1. AlFe2B2 MAB phase: r2SCAN meta-GGA net spin moment 0.59 μB/atom; vs measured: saturation moment per atom 0.5 μB (orthorhombic AlFe2B2 type, powder, SQUID magnetometry)
2. trigonal LaPtAlO6 (lanthanum platinum aluminum oxide) [#149]: rev-vdW-DF2 (remark: doubtful: it includes the strain energy of another functional's geometry) formation energy -2.13 eV/atom
3. Ga5As2Sb3 [R3m], -0.75% biaxial strain in the (0001) plane: DFT (PBEsol) volume 25.9 Å3/atom
4. BaLi2Al [Cmcm]: MACE-MPA-0 (machine-learned potential) (remark: without LO-TO splitting) highest-frequency Γ mode without LO–TO splitting 333 cm⁻¹